We ran optB86b-vdW on Ni1 Pt1 (space group R$\bar{3}$m) (+0.5% isotropic strain within the (11$\bar{2}$0) plane) and found that its DOS near E$_{F}$ (about ±0.2 eV) is 1.512 states/eV per atom, its Fermi-surface average of v$_{F}$ is 3.228 10⁵ m/s, its spin polarisation of the electronic states near the Fermi level is -64.50 % and its largest single-site spin moment (m$_{max}$) is 0.756 Bohr magnetons. Experiment gives unstrained Ni0.5Pt0.5 (alloy, Fm-3m) an ordered moment of 0.28 μB (for Ni, magnetic diffuse neutron scattering). We ran LDA on ZrTa2SiC2 (space group P63mc) (remark: doubtful: it includes the strain energy of another functional's geometry) and found that its ΔH$_{f}$ is -0.7 eV/atom. We ran SCAN+rVV10 on Zr2Ir2BiSb (space group P-4m2) and found that its mean atomic volume is 21 Å^3/atom. When Ag1 Pt1 (space group P$\bar{3}$m1) is calculated with GGA-PBEsol, the ρ(300 K) is 7 μΩ·cm. We ran MACE-MPA-0 (machine-learned potential) on Mg3 S1 Se2 Te3 Zn3 (space group Pm) and found that its S-wave velocity of the polycrystalline material is 2.105 km/s and its elastic Debye temperature θ$_{D}$ is 231.2 K. When B4 P3 Sb1 (space group Amm2) (under uniaxial strain of +0.75% in the [001] direction) is calculated with r²SCAN (remark: without LO-TO splitting), the maximum zone-center phonon frequency (no LO-TO splitting) is 786 cm-1. When Al2 As3 Ga1 In1 Sb1 (space group Cm) is calculated with OFR2 (remark: doubtful: it includes the strain energy of another functional's geometry), the ΔH$_{f}$ is -0.1 eV/atom. When Cd2SnSiBi4 (space group I-4) is calculated with r²SCAN, the ΔH$_{f}$ is 0.1 eV/atom.